Calculated properties

spinel iron(II) chromite by DFT-r2SCAN -> density 5.09 g/cm³, energy above competing phases 8 meV/atom; vs experiment: density 4.97 g/cm³ (293 K)
CaYRu2B4 (Pmn21) by DFT-r2SCAN -> formation energy -0.5 eV/atom
monoclinic BiAl(BO3)2 (C2, monoclinic) by DFT-HSE06 -> net magnetic moment 0.0 μB/atom
La$_{3}$YN$_{4}$ (P4/mmm) by DFT-HSE06 -> calculated band gap 0.6 eV
Rb$_{5}$SbO$_{4}$F$_{2}$ (Amm2) by DFT-HSE06 -> calculated least direct gap 4.70 eV
Th2RuSi3 (Fmmm) by DFT-PBE -> volume 21 Å³/atom
Cd$_{3}$AsI$_{3}$ (Cm) by r²SCAN+rVV10 -> energy above competing phases 28 meV/atom
SrHgSnS4 (Ama2) by r²SCAN+rVV10 -> calculated band gap 2.1 eV; vs experiment: band gap 2.72 eV (powder)
LiGe$_{2}$N$_{3}$ (Cc) by a fit to the RPA's screening (on r²SCAN's bands) -> inverse range of the screening 1.39 Å⁻¹
TiGeSiO$_{6}$ (Ima2) by DFT-HSE06 -> calculated least direct gap 6.06 eV, density 2.96 g/cm³
Lu$_{3}$Pt$_{2}$AuIn$_{3}$ (P$\bar{6}$2m), ISPIN = 1 by DFT-r2SCAN -> formation energy -1.0 eV/atom
LaMnSbO$_{6}$ (P312) by r²SCAN+U -> density 5.74 g/cm³, energy above competing phases -44 meV/atom